DFT results

Calculations on neutral Mgᵢ in half-Heusler SnPtMg (periodic cell with 24 atoms) with DFT-r2SCAN yield a density of electronic states g(E) within roughly 0.4 eV on either side of the Fermi level of 0.384 states/eV per atom.

Calculations on the (101) facet of Cr₂ReO₆ [P4₂/mnm] (thickness t = 8.0 Å) with DFT-PBEsol yield a maximum site-projected spin moment of 2.314 Bohr magnetons.

Calculations on neutral v_Ag (site 1 of 3) in AlGa₃Ag₄Ba₂ [C222] (periodic cell with 30 atoms) with DFT-r2SCAN yield a density of electronic states g(E) within roughly 0.4 eV on either side of the Fermi level of 0.563 states/eV per atom.

With TM, we obtain for Fe_Ti in β-TiBa₂O₄ (1 of 4 replaced) (remark: doubtful: it includes the strain energy of another functional's geometry) a substitutional energy of 6.2 eV.

With DFT-r2SCAN, we obtain for NbAs₂ [C2/m] a lattice parameter a of 9.371 Å, a lattice parameter b of 3.415 Å, a c-axis lattice parameter of 7.836 Å, a calculated density of 7.386 g/cm^3, a ⟨d_NN⟩ of 2.609 Å and an angle β between the conventional lattice vectors a and c of 119.5 deg. Measurements on it find a = 9.356, b = 3.383, c = 7.797 Å (powder X-ray diffraction, on the paper's own axes) and a density of 7.41 g/cm³ (monoclinic).

With MS-PBEl, we obtain for the (10-10) surface of LaRhGa [P-62m] (6.1 Å film) (remark: doubtful: it includes the strain energy of another functional's geometry) a γ_surf of 1.1 J m⁻².

Calculations on FeCrV [P4/nmm] with DFT-PBEsol yield an average volume per atom of 11 Å^3/atom.

With DFT-PBEsol, we obtain for Ga_Sn (next to 1 Ge, 1 Si and 2 Sn) in Sn₃Ge₅Si₆ [P1] (1 of 6 replaced) a density of electronic states g(E) within roughly 0.4 eV on either side of the Fermi level of 0.099 states/eV per atom.

Calculations on Mo₅Ta₇W₄ [P-43m] with MS2 yield a theoretical energy band gap of 0.0 eV.

With DFT-PBEsol, we obtain for neutral Y_W in WY₃O₇ [C222₁] (44-atom supercell, referenced to the pure elements) an E_form of -5.1 eV.

Calculations on the (001) facet of Co₄Rh [I4/mmm] (thickness t = 8.7 Å) with DFT-r2SCAN yield a γ_surf of 2.4 J m⁻².

With r²SCAN+SOC, we obtain for the (110) facet of Pt₃Rh₂ [I4/mmm] (thickness t = 7.7 Å) an electron work function of 5.4 eV.

Calculations on the (001) surface of A15 Fe [Pm-3n] (9.4 Å film) with DFT-r2SCAN yield a theoretical energy band gap of 0.0 eV. As measured, bulk Fe (Im-3m) has a band gap of 0 eV (a metal, no gap).

Calculations on the (010) facet of Pt₂TiZrSi₂ [Pmc2₁] (thickness t = 7.4 Å) with LDA (VWN) yield a density of electronic states g(E) within roughly 0.2 eV on either side of the Fermi level of 0.860 states/eV per atom.

Calculations on P_As in SnRb₂As₂ [Ibam] (1 of 12 replaced) with DD-RSH-CAM yield a theoretical largest spacing between adjacent energy levels near the Fermi level of 1.878 eV and a theoretical energy of the lowest unoccupied state relative to the highest occupied state of 1.878 eV.

Calculations on a neutral Pd vacancy in Mn3Pd4Zn [I4/mmm] (32-atom cell) with DFT-r2SCAN yield an average outward relaxation of the first-neighbor shell around the defect of -0.032 Å and a max. displacement of host atoms of 0.091 Å.

Calculations on neutral v_Tl in TlKRb₂I₄ [P2/m] (periodic cell with 32 atoms) with DFT-r2SCAN yield a net spin magnetic moment per cell of 1 Bohr magnetons and a maximum site-projected spin moment of 0.095 Bohr magnetons.

With DFT-PBEsol, we obtain for a neutral Nb vacancy (4-fold site) in Nb5S2 [I4/mmm] (35-atom cell, Nb-rich) an E_form of 1.5 eV.

Calculations on AlCo₂Si [P4/mmm] with r²SCAN+SOC yield a density of electronic states g(E) within roughly 0.2 eV on either side of the Fermi level of 0.428 states/eV per atom.

With BLYP, we obtain for the (100) facet of ZnMg₄Se₅ [I-4m2] (thickness t = 6.2 Å) (remark: doubtful: it includes the strain energy of another functional's geometry) a γ_surf of 0.4 J m⁻².

With r²SCAN+D3(BJ), we obtain for a two-dimensional structure of Sn₂SSe₃ [P2/m] (2 monolayers) an electron affinity of 5.2 eV.

With HISS, we obtain for the (100) facet of ZnBaO₂ [Pna2₁] (thickness t = 12.6 Å) (remark: doubtful: it includes the strain energy of another functional's geometry) a γ_surf of 0.5 J m⁻².

With GW (G₀W₀@r²SCAN), we obtain for Cl_F (site 4 of 4) in Zn₃Sr₄F₁₄ [P-62m] (1 of 28 replaced) a theoretical largest spacing between adjacent energy levels near the Fermi level of 8.652 eV and a theoretical energy of the lowest unoccupied state relative to the highest occupied state of 8.652 eV.

Calculations on the (010) facet of AuAsTe₄ [C2/m] (thickness t = 6.3 Å) with DFT-PBEsol (remark: doubtful) yield a density of electronic states g(E) within roughly 0.2 eV on either side of the Fermi level of 0.321 states/eV per atom.